Calculated properties

When Nb10SnPb in C2/m (-2.25% uniaxial strain along [100]) is calculated with r2SCAN+SOC, the volume is 18.5 Å³ per atom.

Experiment gives KTe (P63/mmc) a volume of 42.70 Å³/atom (diffraction). When KTe in Pbam is calculated with LDA, the volume is 31.7 Å³ per atom.

When AlCuMo in #69 is calculated with BLYP, the density of states within about 0.2 eV of the Fermi level is 0.583 states/eV per atom.

When AlIn3As2Sb2 in #156 (uniaxial [0001] strain of +2%) is calculated with PBEsol, the lowest optical phonon at the zone centre (negative if imaginary) is 27.78 cm⁻¹.

When Tl2LaAcSe4 in #10 is calculated with HSE12s, the calculated band gap is 2.22 eV.

We ran r2SCAN on L12 CrNi3 in Pm-3m (+1% uniaxial strain along [001]) (remark: without LO-TO splitting) and found that its highest zone-center phonon frequency is 290 cm⁻¹.

When Al2PAs in R-3m is calculated with GFN1-xTB (tight binding) (remark: without LO-TO splitting), the highest zone-center phonon frequency is 277 cm⁻¹.

We ran PBEsol on GaAuO2 in #194 and found that its volume is 12.0 Å³ per atom.